revPBE+D3 gives Y-123 (Ba2YCu3O7) a bulk modulus of 117 GPa. Measurements on it find a bulk modulus of 70.8 GPa (295 K, bulk YBCO with microcracks).
revPBE+D3 gives Nb2AlC MAX phase in P63/mmc a bulk modulus of 195 GPa. In the lab, it shows a bulk modulus of 165 GPa (polycrystal, ultrasonic speeds of sound).
optB86b-vdW gives V2GeC MAX phase a bulk modulus of 189 GPa. Experiment gives it a bulk modulus of 165 GPa (MAX phase).
PBE+U predicts that jamesonite Pb4FeSb6S14 (remark: it relaxed far from the starting structure) has a bulk modulus of 24 GPa.
r²SCAN+rVV10 gives Bi4Ge3O12 in I-43d a bulk modulus of 64 GPa.
optB86b-vdW predicts that delafossite CoPdO2 in R-3m has a bulk modulus of 217 GPa. Experimentally, CoPdO2 (R-3m) has a bulk modulus of 224 GPa (delafossite, 3rd-order Birch-Murnaghan fit, high-pressure XRD).
HSEsol, Reuss's bound, as under hydrostatic pressure predicts that O'3-NaNiO2 in C2/m has a bulk modulus of 135 GPa. When it is measured, the bulk modulus is 119.6 GPa (monoclinic Jahn-Teller distorted layered, 290 K, high-pressure neutron powder diffraction).
r²SCAN+rVV10 gives cubic Lu2O3 a bulk modulus of 167 GPa. Experiment gives it a bulk modulus of 161 GPa (powder, sonic resonance).
HSE06+D3 predicts that theta-CuAl2 in I4/mcm has a bulk modulus of 116 GPa. When it is measured, the bulk modulus is 113.4 GPa (4.2 K, ultrasonic pulse-echo).
revPBE+D3 gives hcp Zn a bulk modulus of 90 GPa. Experimentally, Zn (P63/mmc) has a bulk modulus of 69.4 GPa (hcp, polycrystal, 293 K).
SCAN gives Ca2N in R-3m a bulk modulus of 37 GPa. Experimentally, Ca2N (R-3m) has a bulk modulus of 48.9 GPa (powder, synchrotron XRD in a diamond anvil cell without pressure medium).
revTPSS gives zircon-type HoVO4 a bulk modulus of 137 GPa. Measurements on it find a bulk modulus of 143 GPa (powder, high-pressure X-ray diffraction in argon).
PBEsol gives magnetite (Fe3O4) in Fd-3m a bulk modulus of 184 GPa. In the lab, it shows a bulk modulus of 182 GPa.
MS2, Reuss's bound, as under hydrostatic pressure gives α-SnSe a bulk modulus of 33 GPa. In experiments on it, the bulk modulus is 39.8 GPa (GeS-type orthorhombic (Phase I), powder, 300 K, EOS fit to synchrotron XRD P-V data).
BEEF-vdW gives CuMnO2 in C2/m a bulk modulus of 96 GPa. In the lab, it shows a bulk modulus of 116 GPa (monoclinic distorted delafossite, powder, synchrotron XRD in diamond anvil cell).
r²SCAN predicts that cubic TaC has a bulk modulus of 341 GPa. Measurements on TaC (Fm-3m) find a bulk modulus of 330 GPa (298 K, isothermal).
B3LYP predicts that α-LiAlSi2O6 has a bulk modulus of 135 GPa. As measured, it has a bulk modulus of 147.7 GPa (single crystal, single-crystal X-ray P-V data to 3.19 GPa).
r²SCAN+D4, Reuss's bound, as under hydrostatic pressure gives FeSiO3 orthopyroxene a bulk modulus of 92 GPa. When it is measured, the bulk modulus is 101 GPa (ferrosilite (orthorhombic pyroxene), single crystal, 298 K, adiabatic).
BEEF-vdW predicts that YGG (Y3Ga5O12) has a bulk modulus of 150 GPa. Experimentally, it has a bulk modulus of 175 GPa (garnet, single crystal, from measured elastic constants, Brillouin scattering).
PBE+D3 predicts that rock-salt YbTe has a bulk modulus of 44 GPa. As measured, YbTe (Fm-3m) has a bulk modulus of 46 GPa.
optB88-vdW predicts that β-CoAl has a bulk modulus of 182 GPa. Experimentally, CoAl (Pm-3m) has a bulk modulus of 162 GPa (CsCl type).
PBEsol gives Y3Fe5O12 garnet a bulk modulus of 160 GPa. Experiment gives Y3Fe5O12 (Ia-3d) a bulk modulus of 163.1 GPa (garnet, single crystal, 298 K, from single-crystal stiffnesses).
RPBE gives MgFe2O4 in Imma a bulk modulus of 147 GPa. As measured, MgFe2O4 (spinel, Fd-3m) has a bulk modulus of 170.5 GPa (300 K, powder XRD equation of state).
PBE+D3 gives InSb-I a bulk modulus of 42 GPa. Experiment gives InSb (F-43m) a bulk modulus of 46 GPa (zincblende).